First-principles data

[HSE06] CuAu-I-type MnNi: mean atomic volume = 13.0 Å3/atom; vs expt.: volume 11.89 Å³/atom (diffraction)
[HSE06] tetragonal ordered SrS₀.₂₅Se₀.₇₅ in P4/mmm, No. 123: mean atomic volume = 30.0 Å3/atom
[LDA] monoclinic K₆Hg₃O in C2/m, No. 12, pressure: 1 GPa: mean atomic volume = 31.1 Å3/atom
[r²SCAN+SOC] tetragonal BaCuAl₃ in I4mm, No. 107: mean atomic volume = 22.0 Å3/atom